DFT results

## HfNbS₄, sheet
PBEsol results
work function: 5.45 eV

## AlB₅P₆ [#38]
r2SCAN+rVV10 results
volume: 17.5 Å³ per atom

## AgF₆MnRb₂ [#225]
RPBE results
density of states within about 0.2 eV of the Fermi level: 0.218 states/eV per atom
spin polarisation near the Fermi level: 100 %
largest spin moment on one atom: 3.715 μB

## SSe₃W₂, sheet
r²SCAN results
mean electron mass: 0.33 electron masses

## O₄ScTa [#4], constrained to the YTaO₄ lattice
LDA results
mean electron mass: 2.23 electron masses

## AlBSb₂ [#187]
PBE+D3 results
energy of formation: 0.95 eV per atom

## C₃Nb₂Ta [#164], ε_[0001] = +1.2%, uniaxial
PBE results
density of states within about 0.2 eV of the Fermi level: 0.342 states/eV per atom
energy relative to the unstrained cell: 2.206 meV/atom
uniaxial stress, positive in tension: 5.294 GPa

## orthorhombic tridymite (O₂Si) [#20], +3.38% shear deformation between [001] and [010]
PBE0@PBE results
calculated smallest direct gap: 8.064 eV
experiment: unstrained O2Si (P42/mnm): optical gap 8.75 eV (single crystal, 290 K, optical absorption threshold)